Calculated properties

| compound | symmetry | system | method | remark | result | measured |
|---|---|---|---|---|---|---|
| MnCoNiSe3 | P21/m, No. 11 | atomically thin sheet, layer number N = 1 | SOGGA | doubtful | vacuum work function 4.8 eV | - |
| Ca2ZnO3 | Cmc21 | Br substituting for O (4-fold site), 1 in 24 | HSE | - | calculated largest Eg near the Fermi energy 3.604 eV; calculated occupied-unoccupied gap 0.000 eV | - |
| Cs2PdS2 | Immm | (010) surface, 7.4 Å film | HSE | - | surface energy 0.4 J m⁻² | - |
| LaAl | Cmcm, No. 63 | - | r²SCAN | - | Debye characteristic temperature from elastic data 289.7 K | - |
| Cs3TcO4 | I-42m | - | HSE | - | cell volume per atom 25 Å³/atom | - |
| Y3PdAl5 | P-62m | (10-10) surface, 6.0 Å film | r²SCAN | - | density of states within about 0.2 eV of the Fermi energy 0.975 states/eV per atom | - |
| Hf2MnRh | Fm-3m, No. 225 | - | HSE | - | calculated band-gap energy 0.0 eV | - |
| CaMgGe | Pnma, No. 62 | (001)-oriented surface, 12.4 Å slab | GGA-PBEsol | doubtful: the gap is so narrow that the bands may be crossed or inverted | calculated minimum direct band gap 0.030 eV | - |
| Hf4ZrSTe9 | Cm, No. 8 | atomically thin sheet, layer number N = 1 | r²SCAN+D3(BJ)-ATM | - | density of states within about 0.2 eV of the Fermi energy 0.165 states/eV per atom | - |
| CaPbO3 | Pnma, No. 62 | (100)-oriented surface, 8.9 Å slab | MS-B86bl | doubtful: it includes the strain energy of another functional's geometry | surface energy 0.8 J m⁻² | - |
| β-InSe | - | Ta(In) defect, 1 in every 16 substituted | DD-RSH-CAM | doubtful | calculated largest Eg near the Fermi energy 1.028 eV | InSe (P63/mmc): band gap 1.34 eV (as the energy of the lowest free exciton, at 17 K, by optical absorption, on a single crystal) |
| ScZrRh2 | P4/mmm, No. 123 | Hf(Sc) defect, 1 in every 8 substituted | vdW-DF2 | - | density of states within about 0.4 eV of the Fermi energy 0.859 states/eV per atom | - |